Computed values

Crystal & Symmetry & System & experiment & Method & Remark & Result \\
\hline
SrPbZr2O6 & I-42m & -1.5% biaxial strain in the (001) plane & - & GGA-PBEsol & - & wavenumber of the lowest-lying optical phonon at the Brillouin zone centre (negative if imaginary) -74.86 cm^-1 \\
ErZn5 & P6/mmm & -1.5% uniaxial strain along [0001] & unstrained ErZn5 (P6/mmm): a = 5.388, c = 4.185 Å (diffraction) & GGA-PBE & - & cell length c 4.172 Å \\
wurtzite CuCl & - & uniaxial [1-100] strain of -1.6% & unstrained CuCl (F-43m): highest zone-centre phonon = 173 cm⁻¹ (single crystal, 80 K, Raman) & revPBE & without LO-TO splitting & maximum zone-center phonon frequency (no LO-TO splitting) 223 cm^-1 \\
CsLi6BiO6 & R-3m & - & - & GGA-PBE & - & elastic tensor component C$_{13}$ 31.66 GPa; elastic tensor component C$_{33}$ 172.0 GPa; elastic tensor component C$_{44}$ 47.71 GPa; Poisson's ratio ν$_H$ in the Hill approximation 0.232; longitudinal wave velocity of the polycrystalline aggregate 5.458 km s⁻¹; v$_t$ (polycrystal) 3.223 km s⁻¹ \\